Simulation summary

Calculations on a monoclinic tungsten diphosphide(100) slab (7.4 Å thick) with PBEsol yield a mean distance to the nearest neighbour of 2.413 Å, a distance between the film's outermost nuclei of 5.711 Å and a shortest distance between two atoms of 2.266 Å.

With MS2, we obtain for a Zr-for-Ta substitution in HfTa₂NbC₄ (Cmmm) (25% Zr doping) a density of states within about 0.4 eV of the Fermi level of 0.285 states/eV per atom.

Calculations on HfNbCN (R3m) with LDA yield a density of states within about 0.4 eV of the Fermi level of 0.307 states/eV per atom.

With PBE+D4, we obtain for an InAg₃(100) slab (I4/mmm) (8.4 Å thick) (remark: doubtful: it includes the strain energy of another functional's geometry) a surface energy of 1.19 J/m².

With PBEsol, we obtain for a ZrGaH₃(001) slab (Cmcm) (5.5 Å thick) (remark: doubtful: the reference from which the result counts may be unsound) a surface energy of 0.81 J/m².

Calculations on Ti2Ni2GeSi (P21/m) with LDA (remark: doubtful: it includes the strain energy of another functional's geometry) yield a formation energy of -0.80 eV per atom.

With HSE06@PBE, we obtain for cubic calcium fluoride a calculated widest gap near the Fermi level of 9.212 eV and a calculated gap between filled and empty levels of 9.212 eV. In the lab, CaF2 (Fm-3m) shows a band gap of 12.5 eV.

Calculations on Ba₃Mn₂O₈ (barium manganate(V)) (R3̄m) with r2SCAN yield a lattice constant a of 5.717 Å and a lattice constant c of 21.44 Å. In the lab, Ba3Mn2O8 (R-3m) shows a = 5.711, c = 21.444 Å (295 K, diffraction).